First-principles data

CoZrP (#216)
functional: WC
volume: 15.0 Å³/atom

rock-salt titanium carbide (#225), 10 GPa
functional: rSCAN
volume: 9.7 Å³/atom
experiment: TiC (Fm-3m) at ambient pressure: volume 10.13 Å³/atom (diffraction)

Ga2Cu2Pt (#160)
functional: PET-OMat-S (machine-learned potential)
volume: 14.4 Å³/atom

AlNb4N5 (#12), (100) in-plane biaxial strain of -2%
functional: DFT-PBE
volume: 10.2 Å³/atom

tetragonal strontium zirconate (#140)
functional: rigid-ion Morse (force field)
volume: 14.1 Å³/atom
experiment: SrZrO3 (Pnma): volume 13.79 Å³/atom (diffraction)

GaInSb2 (#46)
functional: DFT-PBEsol
volume: 31.6 Å³/atom

Ba2S3 (#109), uniaxially strained by +4.5% along [001]
functional: WC
volume: 28.1 Å³/atom

Ga3InP3As (#8)
functional: PET-OMat-S (machine-learned potential)
volume: 22.9 Å³/atom

YLaMgO4 (#107)
functional: DFT-PBEsol
volume: 12.6 Å³/atom

CrVO4-type vanadium(III) phosphate
functional: DFT-PBE
remark: not the ground state
volume: 11.1 Å³/atom
experiment: volume 10.65 Å³/atom (diffraction)

molybdenum monocarbide (#194)
functional: DFT-r2SCAN
volume: 10.5 Å³/atom

CoLiF4 (#141)
functional: MACE-MPA-0 (machine-learned potential)
volume: 12.5 Å³/atom
experiment: CoLiF4 (P21/c): volume 10.61 Å³/atom (diffraction)

ZrAl2SrO6 (#121)
functional: DFT-PBEsol
volume: 10.1 Å³/atom

platinum (#225)
functional: CHGNet 0.3.0 (machine-learned potential)
volume: 15.7 Å³/atom
experiment: volume 15.08 Å³/atom (diffraction)

WMoCo6 (P-6m2), +3% uniaxial strain along [11-20]
functional: DFT-PBE
volume: 11.7 Å³/atom

wurtzite indium nitride (#186), (10-10) in-plane biaxial strain of -0.75%
functional: DFT-PBEsol
volume: 15.4 Å³/atom
experiment: unstrained InN (P63mc): volume 15.39 Å³/atom (diffraction)

NbLaPb2O6 (#225)
functional: DFT-PBE
volume: 16.4 Å³/atom

GaCuSTe (#6)
functional: DFT-PBE
volume: 27.0 Å³/atom

K2CaC2O6 (R-3m)
functional: MACE-MPA-0+D3(BJ) (machine-learned potential)
volume: 14.0 Å³/atom
experiment: volume 13.83 Å³/atom (diffraction)

zirconium monosilicide (#65)
functional: DFT-r2SCAN
volume: 18.3 Å³/atom
experiment: ZrSi (Cmcm): volume 17.49 Å³/atom (diffraction)

Ba2SbVO6 (#38)
functional: DFT-PBE
volume: 24.5 Å³/atom

Pb2ScKO6 (#38), 4 GPa
functional: PW91
volume: 15.5 Å³/atom

Zn3HgS4 (#156)
functional: DFT-PBE
volume: 21.8 Å³/atom

K3As5O9 (#157)
functional: SevenNet-l3i5 (machine-learned potential)
volume: 20.9 Å³/atom

MoWS4 (P-6m2), +0.5% biaxial strain in the (0001) plane
functional: GFN1-xTB (tight binding)
remark: doubtful: it relaxed to a cell whose proportions differ from the given one's by over 8%
volume: 17.4 Å³/atom

AlCuAg (#12), (001) in-plane biaxial strain of +3%
functional: PET-OMAD-S (machine-learned potential)
volume: 14.3 Å³/atom

Ni3CoSi4 (#6)
functional: GFN1-xTB (tight binding)
remark: doubtful: it relaxed to a cell whose proportions differ from the given one's by over 8%
volume: 13.3 Å³/atom

SnGe2Si3N8 (#5)
functional: DFT-r2SCAN
volume: 11.0 Å³/atom

CoNa5SO2 (#123)
functional: DFT-PBE
volume: 19.1 Å³/atom
experiment: volume 18.92 Å³/atom (diffraction)

chalcopyrite LiInSe2 (I-42d)
functional: DFT-r2SCAN
volume: 26.3 Å³/atom

WMo3S8 (#44)
functional: r2SCAN+rVV10
volume: 18.1 Å³/atom

MgTe (F-43m)
functional: DFT-PBEsol
remark: doubtful
volume: 33.3 Å³/atom
experiment: MgTe (P63mc): volume 33.00 Å³/atom (diffraction)